ordered In0.5Al0.5As0.5Sb0.5 (space group R3m, no. 160), at the lattice parameters of GaAlAsSb by PBE (remark: doubtful) → N(E) within ~0.2 eV of E_F 0.045 states/eV per atom
GaI3O9 (space group P63), on the lattice of AlI3O9 by HSE03 → computed smallest direct gap 4.208 eV [experiment: unstrained GaI3O9 (P63): optical gap = 3.94 eV (at an unstated temperature, by optical measurement)]
AlGa2BN4 (space group Pm, no. 6) by SevenNet-l3i5 (machine-learned potential) → lowest optical-branch frequency at the BZ center (negative for an imaginary mode) -365.2 cm⁻¹
InSi2TaO8 (space group I-4m2, no. 119) by PBEsol → electron band mass 1.37 m_e
ZnSnN2 (zinc tin nitride) (space group R3m, no. 160), at p = 10 GPa by PET-OMAD-S+D3(BJ) (machine-learned potential) → V/N 12 A^3/atom
Na3SbNi2O6 (space group C2/m) by PBE+U → V/N 11 A^3/atom
double perovskite WCoBa2O6 by PET-OMat-S (machine-learned potential) → V/N 14 A^3/atom [experiment: volume = 13.30 Å³/atom (diffraction)]
Y3Fe3Ga4Al4 (space group Immm) by PBE → unit-cell parameter a 4.230 angstrom, cell parameter along the b axis 9.404 angstrom, cell length c 12.35 angstrom
SnAgMgLi (space group F-43m, no. 216) by optB88-vdW → ΔH_f -0.3 eV atom⁻¹
AlMn2ScC (space group P4/mmm, no. 123), ferromagnetic by WC → N(E) within ~0.4 eV of E_F 0.731 states/eV per atom, spin polarization ratio near the Fermi energy -12.99 %, highest spin moment of any atom 1.294 μ_B
Cd6TeS3Se2 (space group Cm, no. 8), -1% equibiaxial strain in (001) by PBE → electron band mass 0.08 m_e
cotunnite-type calcium hydride (space group Pnma, no. 62) by optB88-vdW → V/N 12 A^3/atom [experiment: volume = 12.23 Å³/atom (293 K, diffraction)]
TiPbCl3I3, 2D sheet, isotropic in-plane strain of +1.6% by r2SCAN+rVV10 → computed smallest direct gap 1.629 eV
ordered In0.25Ga0.75Te0.5Se0.5 (space group P3m1, no. 156), biaxially strained by -2.4% in the (0001) plane, cell otherwise fixed by vdW-DF-cx → computed band gap 0.6 eV
ordered W0.5Mo0.5S0.75Se1.25 (space group Cm, no. 8), +2% equibiaxial strain in (100) by r2SCAN+D3(BJ) → V/N 20 A^3/atom
CuAu-ordered GaAs0.5P0.5, biaxially strained by -4.5% in the (001) plane, cell otherwise fixed by PBE+D3(BJ) → computed smallest direct gap 1.408 eV [experiment: GaAs0.5P0.5 (alloy, F-43m): smallest direct gap = 2.04 eV (polycrystal, 1e+17 carriers per cm³, 300 K, electroreflectance)]